Benchmark for (H3O)BF4 (P-1)

Volume. Calculations give 9.711 Å³/atom with HSE06+D3(BJ), 9.513 Å³/atom with PET-OMAD-S+D3(BJ) (machine-learned potential), 8.58 Å³/atom with r2SCAN+rVV10 and 8.848 Å³/atom with r2SCAN+D4. Measurements give 9.84 Å³/atom (diffraction).